Computed values

According to r2SCAN meta-GGA, tetragonal Fe1 Mg1 Sc2 (space group P4/mmm, #123) has a volume per atom of 19.3 Å^3/atom.
At the rVV10 level, triclinic C10H5ClO3 (space group P-1, #2) (at 2 GPa) shows a volume per atom of 9.7 Å^3/atom. In experiments on C10H5ClO3 (P-1) at ambient pressure, the volume is 11.05 Å³/atom (100 K, diffraction).